Mg$_{7}$Al intermetallic (P-6m2), neutral vacant aluminum site (VAl), 48-site supercell
functional: PBEsol
electronic density of states near the Fermi level (within about 0.4 eV): 0.401 states/eV per atom

InGaO$_{3}$ (indium gallium oxide) (R3c)
functional: PBEsol
single-crystal elastic constant C44: 66.13 GPa
ν (Hill average): 0.312
polycrystalline longitudinal sound velocity: 6.288 km s⁻¹
S-wave velocity of the polycrystalline material: 3.285 km s⁻¹
θ$_{D}$ from the mean sound velocity: 491.6 K

YAlO$_{3}$ (yttrium aluminum oxide) (R-3c)
functional: PBEsol
ε$_{s}$: 56.5
observed: YAlO3 (Pnma): static permittivity = 16 (298 K)

half-Heusler SnCuMg, (110) face, film 8.7 angstroms in thickness
functional: LDA
vacuum work function: 4.52 eV

MgHgZnS3 (P3m1), (11-20) surface, 7.9 Å film
functional: RPBE+U
VBM depth below vacuum: 5.99 eV

ordered BaTe$_{0.75}$Se$_{0.25}$ (Pm-3m)
functional: PBE+D4
ΔE$_{mix}$ vs. Fm-3m BaTe and Fm-3m BaSe: 48.70 meV atom⁻¹

KFeSe$_{2}$ (potassium iron selenide) (C2/c), (001) face, film 10.4 angstroms in thickness
functional: PBE
remark: not the ground state
spin polarisation of the electronic states near the Fermi level: -17.98 %
largest on-site spin moment: 2.321 μ_B

InAlBi2 (P-4m2), Ga substituting for Al, 1 in 8
functional: PBE
remark: doubtful: it includes the strain energy of another functional's geometry
ΔE$_{sub}$: -0.06 eV

rock-salt TiN, (110) face, film 7.5 angstroms in thickness
functional: PBE
surface formation energy: 2.70 J m-2

MgZnO2 (P-4m2)
functional: r²SCAN+D4
theoretical electronic band gap: 2.40 eV
observed: Mg0.5Zn0.5O (alloy): band gap = 4.5 eV (film, metastable solid solution)

wurtzite MgTe, (11-20) face, film 9.2 angstroms in thickness
functional: r2SCAN
surface formation energy: 0.35 J m-2

ZnSiN2 (R3m), (11-20) surface, 6.1 Å film
functional: HSE06@PBE
VBM depth below vacuum: 6.64 eV

Pt$_{4}$NaKSe$_{3}$S$_{3}$ (Cm)
functional: PBE
formation energy: -0.62 eV per atom

α′-FeCo, (110) face, film 12.1 angstroms in thickness
functional: PBE
magnetic moment: 2.26 μB/atom

B$_{2}$AlAsSb$_{2}$ (P3m1), (11-20) face, film 3.8 angstroms in thickness
functional: PBEsol
VBM depth below vacuum: 5.14 eV

Ge$_{2}$SbAlSe$_{5}$ (P3m1), freestanding sheet, number of layers: 1
functional: rev-vdW-DF2
mean nearest-neighbour (NN) spacing: 2.727 angstrom
vertical height h between the lowest and highest atoms: 13.06 angstrom
a-axis lattice constant: 3.905 angstrom

Sb4SeSTe4 (#6)
functional: optB88-vdW
V/N: 32.6 A^3/atom

WMoSe3Te (P3m1), neutral W-on-Se antisite (site 3 of 3), 24-atom cell, from the pure elements
functional: r²SCAN+rVV10
defect formation enthalpy ΔH$_{f}$: 6.11 eV

TiHfPbMgO$_{6}$ (R3m)
functional: PBE
D$_{calc}$: 6.891 g cm⁻³
mean nearest-neighbour (NN) spacing: 2.010 angstrom
a-axis lattice constant: 5.650 angstrom
unit-cell edge length c: 14.48 angstrom
average distance from Mg to its 3 nearest neighbors: 2.050 angstrom

ordered Sn$_{0.5}$Ge$_{0.5}$F$_{2}$ (C222$_{1}$)
functional: PBE
effective mass of electrons: 0.84 m₀

orthorhombic perovskite AlScO$_{3}$
functional: PBE
a-axis lattice constant: 5.264 angstrom
unit-cell edge length b: 7.299 angstrom
unit-cell edge length c: 4.974 angstrom
D$_{calc}$: 4.169 g cm⁻³
mean nearest-neighbour (NN) spacing: 1.942 angstrom
closest atom–atom distance: 1.899 angstrom
observed: a = 5.231, b = 7.2, c = 4.936 Å (293 K, diffraction, on the paper's own axes), density = 4.28 g/cm³ (perovskite)

TiW$_{3}$Fe$_{8}$ intermetallic (P3m1)
functional: PET-OMat-S (machine-learned potential)
V/N: 12.2 A^3/atom

WC-type MoN, (11-20) face, film 8.6 angstroms in thickness
functional: PBE+rVV10L
vacuum work function: 4.43 eV
observed: MoN (phase not stated): work function = 5.33 eV (capacitor top electrode material)

Ti$_{3}$Mo$_{3}$Al$_{2}$C$_{4}$ (titanium molybdenum aluminum carbide) (P3m1), substitutional tungsten on the molybdenum site (WMo) (site 3 of 3), substituted fraction x = 1/12
functional: LDA
remark: doubtful: it includes the strain energy of another functional's geometry
ΔE$_{sub}$: 0.20 eV